We ran r²SCAN on MnP-type NiSi (Pnma) and found that its volume is 11.9 Å³ per atom. When it is measured, the volume is 12.10 Å³/atom (diffraction).